Simulation summary

We ran hybrid DFT (HSE06) on MnNpF6 (space group Fm-3m) and found that its E_g (HSE06) is 3.64 eV.
We ran DFT (r2SCAN) on PdAlS2 (space group P2_1/m) and found that its net magnetic moment μ is 0.00 μB/atom.
In the lab, EuAl2Ge2 (P-3m1) shows a saturation moment per atom of 1.4 μB (trigonal CaAl2Si2-type, single crystal, 2 K, isothermal magnetization). When EuAl2Ge2 (space group P-3m1) is calculated with DFT (r2SCAN), the net magnetic moment μ is 1.39 μB/atom.
We ran r2SCAN+rVV10 on sodium hydrosulfide (space group P2_1/m) (gap: HSE06, wavelength: 589, thickness: 500) and found that its calculated Kane parameter E_p for the transition across the lowest direct bandgap is 3.14 eV.
When MgRh4Zn3 (space group P4/mmm) is calculated with DFT (r2SCAN), the net magnetic moment μ is 0.00 μB/atom.
When Rb2HgNiCl6 (space group Fm-3m) is calculated with r2SCAN+rVV10, the maximum atomic magnetic moment μ_max is 1.53 Bohr magnetons, the saturation magnetic polarisation J_s is 0.00 T and the magnetic energy difference ΔE = E_other − E_FM (lowest-energy other order) is -68 meV per magnetic atom.
When MoOF (space group Pmn21) is calculated with r2SCAN+U, the net magnetic moment μ is 0.00 μB/atom.
When Sn2OF5 (space group C2/m) is calculated with DFT (r2SCAN), the theoretical density is 5.05 g/cm3, the signed distance to the hull of all other phases (positive above) is -17 meV/atom and the cohesive energy (E_coh) is 4.21 eV/atom.
When RbTaF5 (space group C2/c) is calculated with r2SCAN+rVV10, the maximum atomic magnetic moment μ_max is 0.33 Bohr magnetons, the saturation magnetic polarisation J_s is 0.00 T and the magnetic energy difference ΔE = E_other − E_FM (lowest-energy other order) is -19 meV per magnetic atom.
When Mn2PdRhTe2 (space group P-4m2) is calculated with DFT (r2SCAN), the formation energy from the elements is -0.46 eV/atom.
When Cs2Ag2ZrTe4 (C222) is measured, the volume is 35.74 Å³/atom (diffraction). We ran DFT (r2SCAN) on Cs2Ag2ZrTe4 (space group P4_2/mcm) and found that its mean atomic volume is 37.6 Å3/atom.
When L12 Cu3Al (space group Pm-3m) is calculated with DFT (r2SCAN), the net magnetic moment μ is 0.00 μB/atom.
We ran RPBE on TiMoB4 (space group P6/mmm) (compare: mixture) and found that its GGA-RPBE atomic volume is 8.78 Å3/atom and its E_form (GGA-RPBE) is -0.673 eV/atom.
We ran r2SCAN+rVV10 on CoVCl4 (space group Cmcm) and found that its maximum atomic magnetic moment μ_max is 2.40 Bohr magnetons, its saturation magnetic polarisation J_s is 0.00 T and its magnetic energy difference ΔE = E_other − E_FM (lowest-energy other order) is -95 meV per magnetic atom.
When BI3 (P63/m) is measured, the volume is 38.96 Å³/atom (diffraction). We ran r2SCAN+rVV10 on BI3 (space group P63/m) and found that its mean atomic volume is 38.3 Å3/atom.
We ran DFT (r2SCAN) on SrCaN2 (space group C2/m) and found that its formation energy from the elements is -0.78 eV/atom.
When LaScNi4 (space group F-43m) is calculated with DFT (r2SCAN), the net magnetic moment μ is 0.00 μB/atom.
When Li2Mn3O2F4 (space group P-4m2) is calculated with r2SCAN+U, the mean atomic volume is 11.7 Å3/atom.
We ran DFT (r2SCAN) on CaEuBeO3 (space group C2/m) and found that its calculated minimum vertical gap between the valence and conduction bands is 0.30 eV.
We ran DFT (r2SCAN) on USc2P (space group P2_1/c) and found that its maximum atomic magnetic moment μ_max is 2.47 Bohr magnetons, its saturation magnetic polarisation J_s is 0.00 T, its abs(P(E_F)) is 0.0 % and its magnetic energy difference ΔE = E_other − E_FM (lowest-energy other order) is -46 meV per magnetic atom.
We ran r2SCAN+rVV10 on SrZrGeO5 (space group C2/c) and found that its theoretical density is 4.93 g/cm3, its signed distance to the hull of all other phases (positive above) is -2 meV/atom and its cohesive energy (E_coh) is 6.31 eV/atom.
We ran r2SCAN+U fit to orders, Monte Carlo on FeIrF6 (space group R-3) and found that its Curie temperature T_C by total-energy mapping is 8 K.
We ran DFT (r2SCAN) on CsKAu2 (space group C2/c) and found that its net magnetic moment μ is 0.00 μB/atom.
When sodium vanadyl phosphate (space group Cc) is calculated with a test of r2SCAN's magnetic order (no splitting calculated), the HSE06-calculated average altermagnetic (AM) splitting of opposite-spin bands is 0.000 eV.